First-principles data

La3Rh2 (R-3) | LAK | density of states N(E) averaged over approximately EF ± 0.4 eV: 0.766 states/eV per atom
ordered Ba0.5Sr0.5Fe2Se3 (Amm2), spins alternating (001) planes | DFT (PBE) | calculated bandgap: 0.00 eV
NbSnSe3Te (P3m1) | DFT-LDA | cell volume per atom: 23.1 Å3/atom
ScInGa2O6 (P3m1) | HSEsol | calculated bandgap: 3.54 eV
ordered Sr0.5Ca0.5SnO3 (P4/mmm) | DFT (PBEsol) (remark: doubtful) | orientationally averaged effective hole mass (harmonic average): 1.024 m_0
K2Br3 (R-3c), at 8 GPa | r2SCAN meta-GGA | cell volume per atom: 26.2 Å3/atom
B1 InN | GFN1-xTB (tight binding) | Debye temperature derived from elastic moduli: 425.8 K; vs lab value: InN (wurtzite, P63mc): Debye temperature 660 K (calorimetric, calorimetry)
Zn3In2O6 (P3m1) | PBEsol+D4 | ΔEf: -1.51 eV per atom
Al4P3Sb (Cm), +2.4% shear strain between [010] and [001] | WC (remark: doubtful) | average electron effective mass: 0.32 m_0
Cs2TiWBr6 (P-3m1) | DFT (PBEsol) | ΔEf: -1.16 eV per atom
HfAgSi2 (P4/nmm) | DFT (PBE) (remark: doubtful: it includes the strain energy of another functional's geometry) | ΔEf: -0.28 eV per atom
FeCoB2 (Pmn21), -1.5% uniaxial strain along [010] | DFT (PBEsol) | net magnetic moment μ: 0.25 μB per atom
WReS6 (P4/m) | r2SCAN+rVV10 | density of states N(E) averaged over approximately EF ± 0.2 eV: 0.334 states/eV per atom
Sn3PO4F3 (R3), +1% biaxial strain in the (0001) plane, other dimensions held | DFT-LDA | orientationally averaged effective hole mass (harmonic average): 2.636 m_0 | energy difference ΔE with respect to the unstrained lattice: 0.440 meV atom⁻¹ | avg. in-plane stress (+ = tension): 0.418 GPa
ordered Nb0.5Ta0.5N (P-6m2), on the lattice of HfTaN2 | SCAN | density of states N(E) averaged over approximately EF ± 0.2 eV: 0.182 states/eV per atom | average electron speed at the Fermi level: 4.927 10⁵ m/s
NdCo4Si2 (P42/mnm) | DFT (PBE) | ΔEf: -0.46 eV per atom
SrAl2TiO6 (Imm2), -3% biaxial strain in the (010) plane | rigid-ion Morse (force field) | cell volume per atom: 10.1 Å3/atom
Pd2InGe (Pmn2_1) | r2SCAN meta-GGA | density of states N(E) averaged over approximately EF ± 0.2 eV: 0.305 states/eV per atom
monoclinic MnV2O6, -1% biaxial strain in the (010) plane | DFT (PBEsol) | maximum local spin moment: 4.110 Bohr magnetons | energy difference ΔE with respect to the unstrained lattice: 1.190 meV atom⁻¹ | avg. in-plane stress (+ = tension): -1.541 GPa
Fe7Co3Pd3Ni (P4mm) | DFT (PBE) | maximum local spin moment: 2.971 Bohr magnetons
Ge5Si6C5 (Cm), at 8 GPa | GFN1-xTB (tight binding) | density of states N(E) averaged over approximately EF ± 0.4 eV: 0.120 states/eV per atom
PbZnSe2 (R-3m) | r2SCAN+rVV10 (remark: doubtful) | density of states N(E) averaged over approximately EF ± 0.2 eV: 0.029 states/eV per atom
cubic LaAlO3, -1.6% uniaxial strain along [111] | GW (G0W0@PBE) | calculated bandgap: 4.74 eV; vs lab value: unstrained LaAlO3 (R-3c): band gap 5.6 eV (single crystal, optical measurement)
CuScF2I2 (P4mm) | PET-MAD-S 1.6 (machine-learned potential) (remark: doubtful: it includes the strain energy of another functional's geometry) | ΔEf: -2.19 eV per atom
MoReSe4, isolated sheet, on the lattice of MoReS4 | DFT (PBEsol) | vacuum work function: 4.18 eV
BaCuRuAs2 (I-4m2) | DFT (PBE) | cell volume per atom: 21.6 Å3/atom
tetragonal YOCl (P4/nmm) | PET-OMat-S (machine-learned potential) | C44: 22.19 GPa | Poisson's ratio (Voigt–Reuss–Hill average): 0.316 | polycrystalline longitudinal elastic wave velocity vl: 4.963 km s⁻¹ | isotropic aggregate VS: 2.573 km s⁻¹ | Debye temperature derived from elastic moduli: 332.6 K
Mg5ZnO6 (Cmmm) | WC | calculated direct band gap: 3.821 eV
fluorite-type CoSi2, +2% uniaxial strain along [111] | DFT (PBE) (remark: without LO-TO splitting) | highest-frequency Γ mode without LO–TO splitting: 328 cm⁻¹
TiTaC2 (P4/mmm) | DFT-LDA | ΔEf: -0.87 eV per atom
rutile RuO2 | SevenNet-0 (machine-learned potential) | min. optical phonon freq. at Γ (imag. as negative): 138.1 cm⁻¹
AgSnFe2F9 (C2/c) | r2SCAN meta-GGA | maximum local spin moment: 4.250 Bohr magnetons